Task: estimate the r2SCAN with HSE06 band edges result for silicon incorporated on the nitrogen sublattice in rock-salt yttrium nitride (remark: further charges may be stable).
Answer: acceptor ionization energy (0/-) 1.09 eV and (0/-) CTL below the CBM 0.00 eV

Q: What does DFT (r2SCAN) give for the (01-12) facet of rubidium strontium chromium oxide Rb2SrCr2O8 in R-3m, #166 (outermost layer O, subsurface Rb)?
A: The surface energy σ is 0.36 J m-2.

Q: What does DFT (r2SCAN) give for the neutral aluminum vacancy in intermetallic Sc3Al in P63/mmc, #194 (under aluminum-rich conditions)?
A: The formation energy of the unrelaxed defect is 3.53 eV and the ΔM_net is 2.6 μB.

Q: What does r2SCAN+rVV10 give for 1T-chromium ditelluride?
A: The volume magnetization μ_0M is 0.38 T and the spin polarization at the Fermi level is 29 %.
Measurements on CrTe2 (P-3m1) find a saturation moment per atom of 0.7 μB (magnetisation).

Q: What does r2SCAN+rVV10 give for a random alloy of Pb0.257Sn0.743Te in Fm-3m?
A: The average Pb–Te bond length is 3.23 Å and the average Sn–Te bond length is 3.18 Å.

Task: estimate the hybrid DFT (HSE06) result for a defect pair of hafnium incorporated on the germanium sublattice and silicon incorporated on the germanium sublattice in quartz-type germanium dioxide.
Answer: binding energy E_b (Fermi level at the host's own trapped hole's level, positive = bound) 0.03 eV, binding energy E_b (Fermi energy at mid-gap, positive = bound) 0.08 eV, binding energy E_b (Fermi energy at the conduction band edge, positive = bound) 0.08 eV and binding energy E_b (neutral pair from neutral constituents, positive = bound) 0.08 eV

Task: estimate the r2SCAN+rVV10 result for the (101) facet of AgCuPSe4 in I-4, #82 (outermost layer half a plane of Se, subsurface Ag).
Answer: work function 5.59 eV

Task: estimate the r2SCAN with HSE06 band edges result for potassium incorporated on the barium sublattice in barium lanthanum zinc sulfide BaLa2ZnS5 in I4/mcm, #140 (growth conditions most conducive to defect formation) (remark: further charges may be stable).
Answer: midgap formation energy 0.27 eV